Computed values

LDA gives ZrV5C6 (P4/mmm) a N(E) within ~0.4 eV of EF of 0.563 states/eV per atom. LDA predicts that rock-salt TiC (Fm-3m) (+0.75% uniaxial strain along [001]) has a volume of 9.7 A^3/atom. In the lab, unstrained TiC (Fm-3m) shows a volume of 10.13 Å³/atom (diffraction). r²SCAN predicts that wolframite NbInO4 has an average distance between In and its 6 nearest neighbours of 2.175 Å. PBEsol predicts that ordered Sc0.25Ga0.25Al0.5N (Pmm2) (biaxially strained by +3% in the (001) plane) has an E_strain of 11.34 meV atom⁻¹ and an average in-plane normal stress (+ tensile, − compressive) of 5.056 GPa. r²SCAN+D3(BJ) predicts that BiSbP2S2 (P1) has a largest normal-mode wavenumber at the simulation cell's Brillouin-zone center of 466.4 1/cm. PBEsol predicts that ScBi2O4F (C2/m) has a formation energy per atom of -2.15 eV per atom. rVV10 predicts that ZnN2F2 (C2/m) (under 1 GPa pressure) has an a of 5.557 Å, a b-axis lattice constant of 3.208 Å, a D_calc of 3.219 g/cc, an average distance from each atom to its closest neighbor of 1.693 Å, a minimum distance from F to its nearest neighbors of 2.085 Å and a first-shell F bond distance (max.) of 2.086 Å. HSE06 predicts that ordered Al0.5Ga0.5NbO4 (Cm) has a calculated minimum direct band gap of 5.373 eV.